First-principles data

1. rhombohedral NiFe [R-3m]: SevenNet-0 (machine-learned potential) volume per atom 11.3 A^3/atom [expt.: NiFe (P4/mmm): volume = 11.49 Å³/atom (diffraction)]
2. GaAl3SbAs3 [Amm2]: r²SCAN volume per atom 24.5 A^3/atom
3. monoclinic SrCd2Sb2 [C2/m]: MACE-MPA-0 (machine-learned potential) volume per atom 31.4 A^3/atom [expt.: SrCd2Sb2 (P-3m1): volume = 30.04 Å³/atom (diffraction)]
4. monoclinic Pd2PtCo3O6 [C2/m]: LDA volume per atom 9.8 A^3/atom
5. orthorhombic WFeCo2P2 [Pmn2_1]: PBEsol volume per atom 11.2 A^3/atom
6. HfGe2 [Cmcm]: PBEsol volume per atom 17.5 A^3/atom [expt.: volume = 18.03 Å³/atom (diffraction)]
7. Ruddlesden-Popper Ba2PbO4 [I4/mmm]: MACE-MPA-0 (machine-learned potential) volume per atom 18.4 A^3/atom [expt.: volume = 17.53 Å³/atom (diffraction)]
8. monoclinic NbWS2Te2 [Cm]: rev-vdW-DF2 volume per atom 21.8 A^3/atom
9. monoclinic zirconium titanate [C2/m]: SevenNet-l3i5 (machine-learned potential) volume per atom 13.6 A^3/atom
10. rhombohedral Al3BiO6 [R3]: PBE volume per atom 10.3 A^3/atom
11. monoclinic Mg5ZnO6 [C2/m]: SevenNet-l3i5 (machine-learned potential) volume per atom 9.7 A^3/atom
12. Cs2PdI2Br4 [I4/mmm]: r²SCAN volume per atom 36.8 A^3/atom [expt.: volume = 36.38 Å³/atom (diffraction)]
13. monoclinic HfZr2N2 [P2/m]: r²SCAN volume per atom 14.3 A^3/atom
14. cubic Ga4P3N [P-43m]: PET-MAD-S 1.6+D3(BJ) (machine-learned potential) volume per atom 17.5 A^3/atom
15. trigonal Cd2STe [P3m1]: PET-OMAD-S (machine-learned potential) volume per atom 29.3 A^3/atom
16. Bi4Sb2Te9 [Cm]: PBE+D3(BJ) volume per atom 33.0 A^3/atom
17. triclinic MgLa6Pb [P1]: PW91 volume per atom 34.2 A^3/atom
18. In6P5As [R3]: PET-OMAD-S (machine-learned potential) volume per atom 25.9 A^3/atom
19. monoclinic Al2AsN [Cm]: MACE-MPA-0 (machine-learned potential) (remark: doubtful: it relaxed to a cell whose proportions differ from the given one's by over 8%) volume per atom 15.9 A^3/atom
20. theta-alumina: PBE volume per atom 9.7 A^3/atom [expt.: volume = 9.37 Å³/atom (diffraction)]
21. orthorhombic La2HfTiO7 [Imma]: MACE-MPA-0 (machine-learned potential) volume per atom 13.7 A^3/atom
22. tetragonal Sn2Pb2SeS3 [P4/mmm]: BLYP volume per atom 28.9 A^3/atom
23. hexagonal Y4Sb2S3 [P-6m2]: PBEsol volume per atom 26.5 A^3/atom
24. rhombohedral KNbO3 [R3m]: MACE-MPA-0 (machine-learned potential) volume per atom 13.7 A^3/atom [expt.: KNbO3 (P4mm): volume = 12.98 Å³/atom (diffraction)]